Computed values

TiMoP (Pmn21); GGA-PBEsol; volume: 14.0 Å³/atom
Zr4Fe2In5 (P2/m); GGA-PBE; volume: 20.7 Å³/atom
YScGaN3 (P3m1); PET-OMAD-S (machine-learned potential); volume: 11.6 Å³/atom
La3FeAl2O9 (P4/mmm), -2% uniaxial strain along [001]; PET-OMat-S (machine-learned potential); volume: 11.1 Å³/atom
In4PbTe3 (I4/mcm); DFT-LDA; volume: 28.7 Å³/atom
AgNiAl2 (P-6m2); r²SCAN; volume: 14.3 Å³/atom
Ga4NPAs2 (R3m); GFN1-xTB (tight binding); volume: 20.8 Å³/atom
Ga5AlP3As3 (Cm), +1% uniaxial strain along [100]; PET-OMat-S (machine-learned potential); volume: 22.4 Å³/atom
PbCuPF (P4/mmm); GGA-PBE; volume: 19.6 Å³/atom
Sn (Pm-3m); r²SCAN+D3(BJ); volume: 27.9 Å³/atom; vs experimental value: Sn (I41/amd): volume = 27.05 Å³/atom (diffraction)
ordered ZnSe0.25S0.75 (P-43m), at 15 GPa; SevenNet-0+D3(BJ) (machine-learned potential); volume: 17.4 Å³/atom
Fe2CoMn (R3m); GGA-PBE (remark: doubtful); volume: 10.9 Å³/atom
Pb3ZnTe4 (Cmmm); GGA-PBEsol; volume: 30.7 Å³/atom
Ruddlesden-Popper Sr2TiO4; GGA-PBEsol; volume: 13.4 Å³/atom; vs experimental value: volume = 13.58 Å³/atom (diffraction)
Sc2TiSiO7 (Cm), +0.5% uniaxial strain along [100]; MACE-MPA-0 (machine-learned potential); volume: 12.7 Å³/atom
HfTa2C3 (Immm), -1.5% biaxial strain in the (001) plane; PW91; volume: 11.4 Å³/atom